In experiments on WO2 (P21/c), the volume is 11.09 Å³/atom (diffraction). Calculations on WO2 (space group No. 14) with DFT (PBEsol) yield a volume per atom of 9.9 A^3/atom.
With PET-OMat-S (machine-learned potential), we obtain for RuCoRh (space group No. 156) a volume per atom of 13.0 A^3/atom.
Calculations on Ge5STe4 (space group No. 8) with PET-OMat-S (machine-learned potential) yield a volume per atom of 27.1 A^3/atom.
With MACE-MPA-0 (machine-learned potential), we obtain for Cd4HfSnO8 (space group P2/m) a volume per atom of 13.3 A^3/atom.
Calculations on Tl3AsSeS2 (space group No. 8) with r2SCAN meta-GGA yield a volume per atom of 28.6 A^3/atom.
With PET-OMat-S (machine-learned potential), we obtain for ZrNb2Ga9 (space group No. 12) a volume per atom of 16.6 A^3/atom.
Calculations on Ta2W2TiC5 (space group I4/mmm) with PET-MAD-S 1.6 (machine-learned potential) yield a volume per atom of 10.6 A^3/atom.
Calculations on MgCd4ZnSe6 (space group No. 6) with MACE-MPA-0 (machine-learned potential) yield a volume per atom of 28.5 A^3/atom.
Calculations on In2AlNSb2 (space group P3m1) with PET-OMat-S (machine-learned potential) yield a volume per atom of 26.7 A^3/atom.
With MACE-MPA-0 (machine-learned potential), we obtain for Lu2TaNbO8 (space group P2) a volume per atom of 12.1 A^3/atom.
With PET-MAD-S 1.6 (machine-learned potential), we obtain for Ti3CN2 (space group No. 139) a volume per atom of 9.8 A^3/atom.
With r2SCAN+rVV10, we obtain for YAl3N4 (space group No. 47) a volume per atom of 10.0 A^3/atom.
Calculations on C14 HfAl2 (space group No. 194) with DFT (PBE) yield a volume per atom of 17.3 A^3/atom.
With rigid-ion Morse (force field), we obtain for BaSrZrSnO6 (space group No. 216) a volume per atom of 14.2 A^3/atom.
Calculations on CsBa2AsBr2 (space group Amm2) with PET-OMat-S (machine-learned potential) yield a volume per atom of 42.6 A^3/atom.
Calculations on Sn14GeC (space group No. 216) with GFN1-xTB (tight binding) yield a volume per atom of 29.7 A^3/atom.
Experiment gives Fe (Fm-3m) a volume of 11.58 Å³/atom (diffraction). Calculations on fcc Fe (space group Fm-3m) with MACE-MPA-0 (machine-learned potential) (remark: not the ground state) yield a volume per atom of 10.3 A^3/atom.
Experiment gives LiCaAlF6 (P-31c) a volume of 11.57 Å³/atom (diffraction). Calculations on LiCaAlF6 (space group No. 149) with PET-OMAD-S (machine-learned potential) yield a volume per atom of 11.6 A^3/atom.
Calculations on Sc4InN5 (space group No. 12) with DFT (PBEsol) yield a volume per atom of 11.5 A^3/atom.
Calculations on Ga2BAl3N6 (space group No. 157) with PET-MAD-S 1.6 (machine-learned potential) yield a volume per atom of 9.8 A^3/atom.
In experiments on Ag (Fm-3m), the volume is 17.06 Å³/atom (diffraction). With SCC-DFTB (tight binding), we obtain for fcc Ag a volume per atom of 19.3 A^3/atom.
Calculations on LaYGa2O6 (space group No. 155) with SevenNet-l3i5 (machine-learned potential) yield a volume per atom of 11.8 A^3/atom.
Experimentally, Li2SiO3 (Cmc21) has a volume of 9.84 Å³/atom (diffraction). With MACE-MPA-0 (machine-learned potential), we obtain for Li2SiO3 (space group No. 36) a volume per atom of 10.2 A^3/atom.
With DFT (PBE), we obtain for PtAg2H2 (space group No. 12) a volume per atom of 12.1 A^3/atom.
Measurements on TiO2 (P42/mnm) find a volume of 10.39 Å³/atom (300 K, diffraction). With Buckingham (force field), we obtain for TiO2-II (space group Pbcn) a volume per atom of 10.0 A^3/atom.
Calculations on Li2MnCoAs2 (space group No. 115) with PET-OMat-S (machine-learned potential) yield a volume per atom of 14.8 A^3/atom.
Calculations on MgHgZn3S5 (space group No. 160) with DFT (PBEsol) yield a volume per atom of 21.0 A^3/atom.
Calculations on Hf3TiC2N2 (space group No. 99) with r2SCAN meta-GGA yield a volume per atom of 11.6 A^3/atom.
With SevenNet-0 (machine-learned potential), we obtain for RuPt2RhNi2 (space group C2) a volume per atom of 13.6 A^3/atom.
In the lab, NbRu2Al (Fm-3m) shows a volume of 14.43 Å³/atom (diffraction). With DFT (PBE), we obtain for NbRu2Al (space group No. 225) a volume per atom of 14.8 A^3/atom.
Calculations on CdHgSeTe (space group No. 160) with PET-OMat-S (machine-learned potential) yield a volume per atom of 33.5 A^3/atom.
With PET-OMat-S (machine-learned potential), we obtain for SnSiGe2 (space group No. 122) a volume per atom of 25.5 A^3/atom.